Simulation summary

LiSiSe2 in P-1 | r2SCANh | enthalpy of formation: -0.9 eV/atom
brookite (TiO2) | r2SCAN | mean atomic volume: 11 Å^3/atom [expt.: volume 10.72 Å³/atom (diffraction)]
Os4ZnGa6Si in P2, (010) surface | r2SCAN (remark: may be polar) | specific surface energy: 1.9 J m-2
Cs3Y2I9 in P-3m1 | an estimate of Ce³⁺'s light (PBEsol ΔSCF and a learned potential's force constants, scaled to measurement) | estimated photon energy of 5d → 4f emission from trivalent cerium: 3.18 eV
NaGdTi16Ge14O48 in P1 | r2SCAN+U+rVV10 (remark: the magnetic order is undecided) | net magnetic moment μ: 0.1 Bohr magnetons per atom
CoSi2O6 in C2 | r2SCAN+U | enthalpy of formation: -2.2 eV/atom
ScTi8O6 in P2/m | r2SCAN | shear modulus G: 120 GPa | modulus of elasticity in tension: 295 GPa
C14 MgZn2, (10-10) surface | the study of adsorption in HSE06 (starting from r2SCAN's structures) | ΔE_Cl* (HSE06): -1.72 eV | E_ads of OH (HSE06): -1.25 eV | atomic chlorine adsorption energy minus OH adsorption energy with the HSE06 hybrid functional: -0.47 eV
Mg4TeSe3 in Pm-3m | r2SCAN+rVV10 | net magnetic moment μ: 0.0 Bohr magnetons per atom
Al3BN4 in I-42m | r2SCAN | enthalpy of formation: -1.4 eV/atom
Ba8O(O2)7 in I4mm | HSEsol | enthalpy of formation: -2.1 eV/atom
Ir8ZnGa5As in P4mm | r2SCAN | net magnetic moment μ: 0.0 Bohr magnetons per atom